When double perovskite Sr2AlTaO6 is calculated with HSE, the calculated widest band gap in the vicinity of the Fermi level is 5.274 eV and the calculated HOMO-LUMO gap is 5.274 eV.
We ran DD-RSH-CAM on a Sc atom occupying an In lattice site (site 2 of 3) in ordered In0.5Ga0.5N (Pm, No. 6) (sublattice concentration 1/6) and found that its calculated widest band gap in the vicinity of the Fermi level is 1.744 eV and its calculated HOMO-LUMO gap is 1.744 eV. In experiments on In0.5Ga0.5N (alloy, wurtzite, P63mc), the band gap is 1.75 eV (film, 295 K, optical absorption).
We ran r²SCANh on a neutral Ti-on-Hf antisite in HfTiSe4 (Imma) (24-atom cell) and found that its calculated widest band gap in the vicinity of the Fermi level is 0.213 eV and its calculated HOMO-LUMO gap is 0.213 eV.
When a neutral native Sn interstitial in SnC (P3m1, No. 156) (30-site supercell) is calculated with LAK, the calculated widest band gap in the vicinity of the Fermi level is 0.648 eV and the calculated HOMO-LUMO gap is 0.648 eV.
We ran DD-RSH-CAM on WN2 (Fd-3m, No. 227) and found that its calculated widest band gap in the vicinity of the Fermi level is 1.405 eV and its calculated HOMO-LUMO gap is 1.405 eV.
We ran r²SCAN+D3(BJ) on an Al atom occupying a Ga lattice site (site 3 of 3) in ordered In0.25Ga0.75Te (P63mc, No. 186) (sublattice concentration 1/18) and found that its calculated widest band gap in the vicinity of the Fermi level is 0.622 eV and its calculated HOMO-LUMO gap is 0.622 eV.
When H-type La2Si2O7 is calculated with PBEsol+SOC, the calculated widest band gap in the vicinity of the Fermi level is 4.763 eV and the calculated HOMO-LUMO gap is 4.763 eV.
We ran HSE on a neutral Cs interstitial in CsMg4SbBi2 (P4/mmm) (32-atom cell) and found that its calculated widest band gap in the vicinity of the Fermi level is 0.638 eV and its calculated HOMO-LUMO gap is 0.000 eV.
We ran HSE on a Lu atom occupying a Pt lattice site in half-Heusler TiPtGe (F-43m, No. 216) (sublattice concentration 1/8) and found that its calculated widest band gap in the vicinity of the Fermi level is 0.419 eV, its calculated HOMO-LUMO gap is 0.419 eV, its total spin magnetic moment of the cell is 3 μB and its maximum spin magnetic moment on a single atom is 1.248 μB.
We ran HSE on a Sn atom occupying a Sb lattice site in CaZnSbH (R3m, No. 160) (sublattice concentration 1/8) (remark: doubtful: a missing or small moment may come from starting with too little spin, or none) and found that its calculated widest band gap in the vicinity of the Fermi level is 0.363 eV, its calculated HOMO-LUMO gap is 0.000 eV, its total spin magnetic moment of the cell is 0.000 μB and its maximum spin magnetic moment on a single atom is 0.000 μB.
When a Zn atom occupying a Cd lattice site in ordered Cd0.25Hg0.75S0.25Te0.75 (Amm2, No. 38) (sublattice concentration 1/4) is calculated with PBEsol0 (remark: doubtful), the calculated widest band gap in the vicinity of the Fermi level is 0.594 eV and the calculated HOMO-LUMO gap is 0.594 eV.
When a Mo atom occupying an In lattice site in CuAu-type CuInS2 (sublattice concentration 1/8) is calculated with GW (G0W0@HSE06) (remark: doubtful), the calculated widest band gap in the vicinity of the Fermi level is 0.571 eV and the calculated HOMO-LUMO gap is 0.571 eV. Measurements on undoped CuInS2 (chalcopyrite, I-42d) find a band gap of 1.53 eV (300 K).